Calculated properties

MS2 predicts that NaP$_2$S$_6$Yb in P$\bar{1}$, No. 2 (remark: in its own antiferromagnetic order) has a magnetic moment per atom of 0.00 Bohr magnetons per atom. DFT-LDA gives uvarovite garnet Ca$_3$Cr$_2$O$_{12}$Si$_3$ (remark: in its own antiferromagnetic order) a magnetic moment per atom of 0.00 Bohr magnetons per atom. r2SCAN+D3 gives EuGa2Se4 in Fddd a magnetic moment per atom of 0.00 Bohr magnetons per atom. r2SCANh gives hexagonal Mn$_5$Si$_3$ in P6$_3$/mcm, No. 193 a magnetic moment per atom of 1.91 Bohr magnetons per atom. OFR2 predicts that C15 TaV2 in Fd-3m has a magnetic moment per atom of 0.00 Bohr magnetons per atom. MS2 gives CeRu2Si2 in I4/mmm, #139 a magnetic moment per atom of 0.18 Bohr magnetons per atom. r2SCAN+U gives rutile NiF2 in P42/mnm (remark: in its own antiferromagnetic order) a magnetic moment per atom of 0.00 Bohr magnetons per atom. HSE06 hybrid DFT predicts that half-Heusler NiSbTi (remark: in its own antiferromagnetic order) has a magnetic moment per atom of 0.00 Bohr magnetons per atom. revPBE gives BCo in Pnma, No. 62 a magnetic moment per atom of 0.00 Bohr magnetons per atom. DFT (PBEsol) gives MgZn2-type Fe$_2$Sc a magnetic moment per atom of 0.78 Bohr magnetons per atom. When Fe2Sc (P63/mmc) is measured, the net moment is 0.967 μB/atom (at 4.2 K, by magnetometry). DFT (PBEsol) predicts that brown phase BaCuNd$_2$O$_5$ (remark: in its own antiferromagnetic order; 4f moments left out) has a magnetic moment per atom of 0.00 Bohr magnetons per atom. r2SCAN0 gives Sn$_3$Y$_5$ in P6$_3$/mcm, No. 193 a magnetic moment per atom of 0.00 Bohr magnetons per atom. r2SCAN0 predicts that monoclinic O$_2$W (remark: in its own antiferromagnetic order) has a magnetic moment per atom of 0.00 Bohr magnetons per atom. HSE06+D3 gives Mn7SiO12 in I41/acd (remark: D3 may have made this false) a magnetic moment per atom of 1.45 Bohr magnetons per atom. MS2 predicts that cubic Laves phase CePt$_2$ has a magnetic moment per atom of 0.32 Bohr magnetons per atom. r2SCAN+D4 predicts that GdRu$_2$ in P6$_3$/mmc, No. 194 has a magnetic moment per atom of 2.09 Bohr magnetons per atom. In experiments on it, the saturation moment per atom is 2.1 μB (MgZn2 type, 0 K).